Formation energy: calculated and measured

B2 TiNi (Pm-3m): calculated: DFT (PBEsol) -0.362 eV/atom; LAK -0.312 eV/atom; MACE-MPA-0 (a learned potential that was trained on PBE), at its own relaxed structure and not DFT's -0.352 eV/atom; r2SCAN meta-GGA -0.329 eV/atom; BEEF-vdW -0.35 eV/atom; mBEEF -0.381 eV/atom; PET-OMat (a learned potential that was trained on PBE), at its own relaxed structure and not DFT's -0.357 eV/atom; DFT-LDA -0.376 eV/atom | experiment: -15.9 kcal/mol, or -0.345 eV/atom (formation enthalpy, CsCl type, 298 K); -62.19 kJ/mol, or -0.3223 eV/atom (formation enthalpy, solution calorimetry in liquid Al); -67 kJ/mol, or -0.347 eV/atom (formation enthalpy, B2); -67.7 kJ/mol, or -0.351 eV/atom (formation enthalpy, B2, 298.15 K, calorimetry)
lautite (CuAsS): calculated: r2SCAN+rVV10 -0.236 eV/atom; DFT-LDA -0.242 eV/atom; MACE-MPA-0 (machine-learned potential) -0.18 eV/atom; HSE06 hybrid DFT -0.259 eV/atom; PET-OMat-S (machine-learned potential) -0.177 eV/atom; DFT (PBEsol) -0.188 eV/atom; DFT (PBE) -0.182 eV/atom; r2SCAN meta-GGA -0.245 eV/atom | experiment: -64.3 kJ/mol, or -0.222 eV per atom (formation enthalpy, at 298 K, by electromotive force measurements)
pyrite-type RuS2: calculated: HSE06+D3 -0.915 eV/atom | experiment: -206 kJ/mol, or -0.711 eV per atom (formation enthalpy)
B2 HfRh: calculated: DFT (PBEsol) -0.818 eV/atom; DFT-LDA -0.84 eV/atom; r2SCAN meta-GGA -0.893 eV/atom; PBE0 -0.995 eV/atom; DFT (PBE) -0.823 eV/atom; HSE06 hybrid DFT -0.983 eV/atom; revPBE+D3 -0.813 eV/atom; r2SCAN+rVV10 -0.875 eV/atom | experiment: -191.6 kJ/mol, or -0.9929 eV/atom (formation enthalpy, experimental value quoted from Topor and Kleppa); -192 kJ/mol, or -0.996 eV per atom (formation enthalpy, give or take 0.023)
Y3Al2 (P42/mnm): calculated: r2SCAN meta-GGA -0.397 eV/atom | experiment: -234.4 kJ/mol, or -0.4859 eV/atom (formation enthalpy, Calvet calorimetry)
CsReO4 (Pnma): calculated: r2SCAN+rVV10 -2.07 eV/atom; r2SCAN meta-GGA -2.056 eV/atom; PBE0 -1.889 eV/atom | experiment: -1076 kJ/mol, or -1.859 eV/atom (formation enthalpy, 298 K); -1104 kJ/mol, or -1.907 eV/atom (formation enthalpy, evaluated thermochemical data)
orthorhombic Y2W3O12: calculated: HSE06 hybrid DFT -2.721 eV/atom; r2SCAN+U -2.786 eV/atom; r2SCAN+rVV10 -2.829 eV/atom; r2SCAN meta-GGA -2.849 eV/atom | experiment: -4740 kJ/mol, or -2.89 eV/atom (formation enthalpy)
skutterudite CoP3: calculated: PBE0 -0.49 eV/atom; r2SCAN meta-GGA -0.511 eV/atom; DFT-LDA -0.666 eV/atom; r2SCANh -0.483 eV/atom; DFT (PBE) -0.537 eV/atom; PET-OMat (a learned potential that was trained on PBE), at its own relaxed structure and not DFT's -0.521 eV/atom; r2SCAN0 -0.424 eV/atom; DFT (PBEsol) -0.626 eV/atom | experiment: -65 kcal/mol, or -0.705 eV/atom (formation enthalpy, 298 K); -204.7 kJ/mol, or -0.5304 eV/atom (formation enthalpy, 298 K, relative to white phosphorus)
CeTl3 (Pm-3m): calculated: r2SCAN meta-GGA -0.357 eV/atom | experiment: -42.97 kcal/mol, or -0.4658 eV/atom (formation enthalpy, AuCu3 type, 298 K, DTA)
FeCr2O4 (Fd-3m): calculated: DFT (PBEsol) -1.703 eV/atom; BLYP -1.861 eV/atom; DFT-LDA -1.838 eV/atom; PBE0 -2.203 eV/atom; MS2 -2.027 eV/atom; HSE06 hybrid DFT -2.192 eV/atom; r2SCAN meta-GGA -2.141 eV/atom; vdW-DF-cx -1.775 eV/atom | experiment: -1444.7 kJ/mol, or -2.139 eV/atom (formation enthalpy, chromite, 298 K); -1458.6 kJ/mol, or -2.1596 eV/atom (formation enthalpy, chromite, 298 K)
GdPd (Cmcm): calculated: rVV10 -0.881 eV/atom; DFT (PBEsol) -0.85 eV/atom; DFT (PBE) -0.869 eV/atom; r2SCAN meta-GGA -0.85 eV/atom; PBE0 -0.931 eV/atom; MACE-MPA-0 (a learned potential that was trained on PBE), at its own relaxed structure and not DFT's -0.883 eV/atom; DFT-LDA -0.863 eV/atom; HSE06 hybrid DFT -0.926 eV/atom | experiment: -165 kJ/mol, or -0.856 eV per atom (formation enthalpy, by direct synthesis calorimetry); -165.2 kJ/mol, or -0.8561 eV/atom (formation enthalpy, powder, direct synthesis calorimetry)
Cu3N (Pm-3m): calculated: DFT-LDA 0.203 eV/atom; rVV10 0.289 eV/atom; PBE0 0.185 eV/atom; the RPA on formation and cohesion (on PBEsol's orbitals) 0.28 eV/atom; SCAN 0.246 eV/atom; DFT (PBEsol) 0.272 eV/atom; DFT (PBE) 0.295 eV/atom; r2SCAN-L 0.226 eV/atom | experiment: 17.8 kcal/mol, or 0.193 eV/atom (formation enthalpy, 298 K); 17.78 kcal/mol, or 0.1928 eV/atom (formation enthalpy, 298 K); 75 kJ/mol, or 0.194 eV/atom (formation enthalpy, 298 K)
PbSeO3 (P21/m): calculated: HSE06 hybrid DFT -0.988 eV/atom; DFT (PBEsol) -1.101 eV/atom; DFT-LDA -1.286 eV/atom; DFT (PBE) -1.025 eV/atom; r2SCAN meta-GGA -1.117 eV/atom; vdW-DF3-opt2 -1.143 eV/atom; MACE-MPA-0 (machine-learned potential) -1.2 eV/atom; vdW-DF2 -1.031 eV/atom | experiment: -127.3 kcal/mol, or -1.104 eV/atom (formation enthalpy, 298 K); -537.6 kJ/mol, or -1.114 eV/atom (formation enthalpy, monoclinic, 298 K); -532.08 kJ/mol, or -1.1029 eV/atom (formation enthalpy, single crystal, 298 K, solution calorimetry)
LaRh (Cmcm): calculated: HSE06 hybrid DFT -0.874 eV/atom; BEEF-vdW -0.764 eV/atom; DFT-LDA -0.678 eV/atom; revPBE+D3 -0.651 eV/atom; r2SCAN meta-GGA -0.768 eV/atom; DFT (PBEsol) -0.665 eV/atom; RPA, on the r2SCAN structure -0.61 eV/atom; DFT (PBE) -0.712 eV/atom | experiment: -113 kJ/mol, or -0.584 eV/atom (formation enthalpy, 298 K, high temperature calorimetry)
PrCd2 (P6/mmm): calculated: r2SCAN meta-GGA -0.405 eV/atom; DFT (PBEsol) -0.339 eV/atom | experiment: -138 kJ/mol, or -0.4768 eV/atom (formation enthalpy, powder, 298 K, solution calorimetry in liquid Sn)
CaAl4Si2O10(OH)2 (Cc): calculated: r2SCAN meta-GGA -2.961 eV/atom | experiment: -1489.8 kcal/mol, or -3.0764 eV/atom (formation enthalpy, margarite)